DFT results

Zr2Co (I4/mcm); HSE06; lattice constant a: 6.346 Å; lattice constant c: 5.755 Å; vs lab value: a = 6.358, c = 5.5 Å (293 K, neutron powder diffraction)